DFT-HSE06 gives Zn₆S₅Te in Cm (+2% strain applied along the [010] axis) a longest Zn–X distance (X = first-shell neighbor) of 2.598 Å and a ⟨ε⊥⟩ of -0.573 %. As measured, SiS2 (I-42d) has a volume of 21.34 Å³/atom (diffraction). PET-OMat-S (machine-learned potential) predicts that tetragonal SiS₂ in I4̄2d has an average volume per atom of 23.3 Å³ per atom.